Computed values

Compound, Symmetry, Case, Method, Result, measured
CaZn₂P₂, P3̄m1, +1.5% uniaxial strain along [11-20], DFT (r2SCAN), a-axis length 4.019 Å; c 6.793 Å; density 4.032 g/cm^3; average nearest-neighbor distance 2.523 Å; smallest first-neighbour distance of zinc 2.422 Å; longest Zn–neighbour distance in the first coordination sphere 2.514 Å, "unstrained CaZn2P2 (P-3m1): a = 4.038, c = 6.836 Å (diffraction)"
W₂MoSi₆, Fmmm, -, DFT (r2SCAN), a-axis length 4.539 Å; b lattice parameter 7.809 Å; c 13.61 Å; density 8.705 g/cm^3; average nearest-neighbor distance 2.586 Å, -
Ta₂O₅, Cmmm, -, DFT-PBEsol, a-axis length 3.839 Å; b lattice parameter 13.01 Å; c 3.860 Å; density 7.613 g/cm^3; average nearest-neighbor distance 1.933 Å; smallest first-neighbour distance of tantalum 1.900 Å, "Ta2O5 (α, tetragonal): density 8.53 g/cm³ (X-ray)"
tetragonal PbTiO3, P4mm, -0.75% uniaxial strain along [110], DFT (r2SCAN), a-axis length 3.848 Å; density 7.662 g/cm^3; average nearest-neighbor distance 1.990 Å; smallest first-neighbour distance of lead 2.491 Å; longest Pb–neighbour distance in the first coordination sphere 2.806 Å; mean transverse normal strain 0.780 %, "unstrained PbTiO3 (tetragonal perovskite type, P4mm): a = 3.896, c = 4.136 Å; unstrained PbTiO3 (tetragonal, P4mm): density 7.94 g/cm³ (calculated from crystal structure)"
CdZnSnSe₄, I4̄, -, DFT (r2SCAN), a-axis length 5.842 Å; c 11.28 Å; density 5.285 g/cm^3; average nearest-neighbor distance 2.510 Å; smallest first-neighbour distance of zinc 2.470 Å; longest Zn–neighbour distance in the first coordination sphere 2.470 Å, -
ZrTi₂O, Cmmm, -, DFT-PBEsol, a-axis length 4.608 Å; b lattice parameter 8.336 Å; c 3.000 Å; density 5.848 g/cm^3; average nearest-neighbor distance 2.125 Å; mean separation ⟨d⟩ between titanium and its 2 closest neighbors 2.066 Å, -
Ba2CoAuN, P4/mmm, at 3 GPa, DFT (r2SCAN), a-axis length 5.653 Å; c 3.504 Å; density 8.073 g/cm^3; average nearest-neighbor distance 2.497 Å; smallest first-neighbour distance of cobalt 1.752 Å; longest Co–neighbour distance in the first coordination sphere 1.752 Å, -
TaRhCo, P63/mmc, -, DFT (r2SCAN), a-axis length 4.230 Å; c 5.286 Å; density 13.90 g/cm^3; average nearest-neighbor distance 2.509 Å, -
W₃MoS₄O₄, Pm, -1% uniaxial strain along [100], r2SCAN+D3(BJ), a-axis length 5.044 Å; b lattice parameter 2.994 Å; c 11.58 Å; density 7.975 g/cm^3; average nearest-neighbor distance 2.134 Å; smallest first-neighbour distance of tungsten 1.984 Å, -
infinite-layer CaCuO₂, -, +0.75% uniaxial strain along [110], DFT (r2SCAN), a-axis length 3.844 Å; c 3.161 Å; density 4.823 g/cm^3; average nearest-neighbor distance 2.063 Å; smallest first-neighbour distance of oxygen 1.922 Å; longest O–neighbour distance in the first coordination sphere 1.922 Å, "unstrained CaCuO2 (tetragonal, P4/mmm): a = 3.85, c = 3.16 Å"
NbAs2, C2/m, -, DFT (r2SCAN), a-axis length 9.374 Å; b lattice parameter 3.418 Å; c 7.839 Å; density 7.376 g/cm^3; average nearest-neighbor distance 2.609 Å; conventional unit cell angle β 119.5 deg, "a = 9.354, b = 3.381, c = 7.799 Å (on the paper's own axes), density 7.41 g/cm³ (monoclinic)"
ZrAuZn₄, P6/mmm, -0.8% biaxial strain in the (11-20) plane, DFT (r2SCAN), a-axis length 4.275 Å; c 5.953 Å; density 9.625 g/cm^3; average nearest-neighbor distance 2.601 Å; smallest first-neighbour distance of zirconium 2.889 Å; longest Zr–neighbour distance in the first coordination sphere 2.976 Å, -
Al₃PAsSb, C222₁, at 4.5 GPa, DFT (r2SCAN), a-axis length 5.679 Å; b lattice parameter 16.92 Å; c 5.669 Å; density 3.762 g/cm^3; average nearest-neighbor distance 2.400 Å; smallest first-neighbour distance of arsenic 2.428 Å, -
Mg2Si2PSbAs2, C2, -, DFT (r2SCAN), a-axis length 12.19 Å; b lattice parameter 5.976 Å; c 6.011 Å; density 3.490 g/cm^3; average nearest-neighbor distance 2.395 Å; conventional unit cell angle β 117.7 deg, -
Ag₃Ga, Pm3̄m, -0.8% biaxial strain in the (111) plane, DFT (r2SCAN), a-axis length 4.064 Å; density 9.729 g/cm^3; average nearest-neighbor distance 2.859 Å; smallest first-neighbour distance of gallium 2.859 Å; longest Ga–neighbour distance in the first coordination sphere 2.889 Å; strain component in the direction normal to (111) 0.780 %, -
Mg₂Hg₃Se₃Te₂, R3m, -1.5% biaxial strain in the (0001) plane, DFT (r2SCAN), a-axis length 4.379 Å; c 54.56 Å; density 6.282 g/cm^3; average nearest-neighbor distance 2.658 Å; smallest first-neighbour distance of selenium 2.567 Å; longest Se–neighbour distance in the first coordination sphere 2.688 Å, -